Calculated properties

At the SOGGA11 level, substitutional iodine on the tellurium site in orthorhombic Sb3Sn4Te (Cmmm) (1/4 substitution) shows a density of electronic states g(E) within roughly 0.4 eV on either side of the Fermi level of 0.462 states/eV per atom.

At the PBEsol level, substitutional palladium on the platinum site (site 2 of 3) in tetragonal Pt3RhZn4 (P4/mmm) (x_Pd = 16.7%) shows a density of electronic states g(E) within roughly 0.4 eV on either side of the Fermi level of 0.250 states/eV per atom.

According to LAK, substitutional copper on the zinc site in orthorhombic CdS2TeZn2 (Imm2) (x_Cu = 25%) has a calculated occupied-unoccupied gap of 0.000 eV.

At the PBEsol level, K2AsPH2 (P1) shows an electron band mass of 0.46 m_e.

At the N12 level, Ti3Ru4Zn (R-3m) (remark: doubtful: it includes the strain energy of another functional's geometry) shows an E_form of -0.56 eV/atom.

At the HSE06 level, the (100) surface of Fe5Rh (C2/m) (12.9 Å film) shows a density of electronic states g(E) within roughly 0.2 eV on either side of the Fermi level of 0.366 states/eV per atom, a spin polarisation of the electronic states near the Fermi level of -40.35 % and a maximum local spin moment of 3.391 Bohr magnetons.

According to LDA, hexagonal AsLaPt (P6_3/mmc) has a density of electronic states g(E) within roughly 0.4 eV on either side of the Fermi level of 0.388 states/eV per atom.

At the PBEsol level, orthorhombic AlPt4Sc2Si (Amm2) shows a density of electronic states g(E) within roughly 0.2 eV on either side of the Fermi level of 0.311 states/eV per atom, a G_Hill of 69.22 GPa, a VRH Young's modulus of 183.9 GPa, a Poisson's ratio from the Hill-averaged bulk and shear moduli of 0.329, a longitudinal wave speed cL in a polycrystal of 4.732 km/s and a polycrystalline shear wave velocity of 2.391 km/s.

According to PBEsol, Mo substituting for Nb (site 2 of 2) in Ti5Nb3CN7 (Cm) (1 in 6) has a substitution energy of 1.50 eV.

According to r²SCAN+D3(BJ)-ATM, the (100) surface of La2Y2Ge2O (I4/mmm) (6.8 Å film) has a density of electronic states g(E) within roughly 0.2 eV on either side of the Fermi level of 0.891 states/eV per atom.

According to GAM, substitutional mercury on the zinc site in tetragonal HfYZn2 (P4/mmm) (1/16 substitution) (remark: doubtful: it includes the strain energy of another functional's geometry) has a substitution energy of 0.76 eV.

According to r2SCAN, tetragonal AgTe2Y (P-42_1m) has a D_calc of 6.269 g cm⁻³, a mean NN distance of 2.930 angstrom, an a-axis length of 7.160 angstrom, a c-axis length of 4.671 angstrom and an average bond length from Te to its 5 closest atoms of 3.006 angstrom. Experimentally, AgTe2Y (P-421m) has a density of 6.45 g/cm³ (tetragonal, AgGdTe2 type, X-ray) and a = 7.149, c = 4.593 Å (low-temperature tetragonal, powder XRD).

At the SCAN+rVV10 level, orthorhombic Ag5Cu4 (Fmm2) shows a density of electronic states g(E) within roughly 0.2 eV on either side of the Fermi level of 0.254 states/eV per atom.

At the r2SCAN level, the (110) facet of tetragonal Hf5Mn4Ru (P4/mmm) (film thickness 8.9 Å) shows a mean NN distance of 2.707 angstrom, an extent of the slab's atomic coordinates along the surface normal of 7.250 angstrom and a shortest interatomic distance d_min of 2.674 angstrom.

At the HSE06 level, substitutional antimony on the cobalt site in cubic Co2FeSi (Fm-3m) (1/16 substitution) shows a substitution energy of 5.06 eV.

According to r2SCAN, the (100) facet of tetragonal CuPt2Y (I4/mmm) (film thickness 4.1 Å) has a surface energy per unit area of 1.55 J/m².